First-principles data

Compound & Space group & System & experiment & Functional & Remark & Result \\
\hline
cubic CsCdCl3 & Pm-3m & - & volume 28.12 Å³/atom (diffraction) & DFT (r2SCAN) & - & average volume per atom 29.1 Å3/atom \\
Mo2 Nb1 S8 Ta1 & Pmm2 & point defect Fe_Nb, 1 in 4 & - & DFT (LDA) & - & DOS within ~0.4 eV of E_F 0.256 states/eV per atom \\
Au2 Ca1 In2 Sr1 & C2/m & - & - & DFT (r2SCAN) & - & DOS within ~0.4 eV of E_F 0.517 states/eV per atom \\
Co1 Fe5 Ni4 & P4/m & (1 0 1)-oriented surface, 8.9 Å film & - & DFT-PBEsol & - & DOS within ~0.2 eV of E_F 0.947 states/eV per atom; spin polarization P close to the Fermi level -57.14 %; highest spin magnetic moment among all atomic sites 2.968 μ_B \\
Ge2 Ni4 Si2 Ti3 & C2/m & point defect Pd_Ni, 1 in 12 & - & HSEsol & - & calculated E_gap (HOMO-LUMO) 0.000 eV \\
O4 W1 Zn2 & C2/c & - & - & DFT (r2SCAN) & - & average electron effective mass 0.74 m0 \\
ZrPtSe2Te2 & P3m1 & - & - & vdW-DF-C09 & - & DOS within ~0.4 eV of E_F 0.243 states/eV per atom \\
C1 Ge2 Si2 & Cm & - & - & MACE-MPA-0 (machine-learned potential) & - & enthalpy of formation 0.28 eV atom⁻¹ \\
B2 Fe1 Mn1 Sc1 & I-4m2 & point defect Cl_B, 10% Cl & - & DFT-PBEsol & - & DOS within ~0.4 eV of E_F 0.630 states/eV per atom; spin polarization P close to the Fermi level 9.01 %; net μ_spin per cell 13.44 μ_B; highest spin magnetic moment among all atomic sites 1.609 μ_B \\
FeAl6 & Cmcm & Ni substituting for Al (site 3 of 3), 1 in 24 & - & DFT (r2SCAN) & - & substitution energy E_sub -0.19 eV \\
Pd7 Si2 Y1 & I4/mmm & (1 0 0)-oriented surface, 6.0 Å film & - & DFT-PBEsol & - & DOS within ~0.2 eV of E_F 0.398 states/eV per atom \\
F6 Fr2 In1 Na1 & Fm-3m & (1 1 0)-oriented surface, 9.5 Å film & - & hybrid DFT (HSE06) & - & calculated min. direct gap 6.773 eV \\
Rh5 W1 & Amm2 & - & - & DFT (r2SCAN) & - & average volume per atom 14.0 Å3/atom \\
FeCo5Al6 & Cmmm & (010) surface, 12.0 Å film & - & DFT (LDA) & - & DOS within ~0.2 eV of E_F 0.733 states/eV per atom \\
CuAuF5 & C2/c & neutral Cu vacancy, 28-atom cell & - & hybrid DFT (HSE06) & - & calculated E_gap (HOMO-LUMO) 1.470 eV; net μ_spin per cell 1 μ_B; highest spin magnetic moment among all atomic sites 0.841 μ_B \\
Cd1 F6 Ni1 & R-3 & - & - & DFT (r2SCAN) & - & energy at which optical absorption first reaches 10 per micrometre 2.310 eV; RI at 193 nm 0.671; imaginary part of the refractive index at 193 nm 0.357 \\
Au3 Cu1 In8 & P422 & - & - & hybrid DFT (HSE06) & - & average volume per atom 21.7 Å3/atom \\
manganese metal (Mn) & P6_3/mmc & neutral point defect Vac_Mn (site 2 of 2), 36-atom cell, from the pure elements & - & PET-OMAD-S (machine-learned potential) & - & E_form 2.66 eV \\
calcium dioxide (CaO2) & Immm & - & - & DFT (LDA) & - & average volume per atom 12.1 Å3/atom \\
As3 Ga3 Ti10 & P-62m & point defect Nb_Ti (next to 2 As, 3 Ga and 10 Ti), 1 in 20 & - & hybrid DFT (HSE06) & - & DOS within ~0.4 eV of E_F 0.459 states/eV per atom \\
C4 Hf2 Nb1 Ti1 & P2/m & neutral point defect Hf_Nb, 32-atom cell & - & hybrid DFT (HSE06) & - & DOS within ~0.4 eV of E_F 0.148 states/eV per atom \\
Ag1 Cl3 Sn1 & R-3 & (10-10)-oriented surface, 4.1 Å film & - & r²SCAN+rVV10 & - & conduction band minimum below the vacuum level 2.92 eV \\
Zr2FeSi2 & P4/mbm & (100) surface, 12.3 Å film & - & r²SCAN+rVV10 & - & surface energy γ 2.42 J m⁻² \\
Au5In5Sn2Bi3 & R3m & - & - & DFT (r2SCAN) & - & enthalpy of formation -0.12 eV atom⁻¹ \\
F6 Fr1 Os1 & R-3 & neutral point defect Li_i, 24-atom cell & - & hybrid DFT (HSE06) & doubtful & calculated largest E_g near the Fermi energy 2.018 eV \\
Ga1 Pd4 Sn1 Zn2 & P4/mmm & - & - & r²SCAN+rVV10 & - & DOS within ~0.4 eV of E_F 0.362 states/eV per atom \\
Mg8Sn2Se5STe4 & Pm & - & - & DFT (r2SCAN) & - & average volume per atom 23.8 Å3/atom \\
ordered HfS1.2Se0.8 & C2/m & - & HfS1.2Se0.8 (alloy, CdI2-type layered hexagonal, P-3m1): band gap 1.66 eV (300 K, optical absorption) & HISS & - & calculated VBM–CBM gap 1.88 eV \\
B-niobia & - & point defect Pt_Nb, 1 in 8 & - & TASK & - & net μ_spin per cell 1 μ_B; highest spin magnetic moment among all atomic sites 0.601 μ_B \\
ZrTe & P-6m2 & Mn substituting for Zr, 1 in 18 & - & DFT (r2SCAN) & - & DOS within ~0.4 eV of E_F 0.311 states/eV per atom; spin polarization P close to the Fermi level 18.03 %; net μ_spin per cell 3.763 μ_B; highest spin magnetic moment among all atomic sites 4.305 μ_B \\
Ge1 Rh1 Sc2 Si1 & C2/m & - & - & r²SCAN+SOC & - & DOS within ~0.4 eV of E_F 0.527 states/eV per atom \\
LiHfZrN3 & C2/m & - & - & GW (G0W0@PBEsol) & - & calculated VBM–CBM gap 2.56 eV \\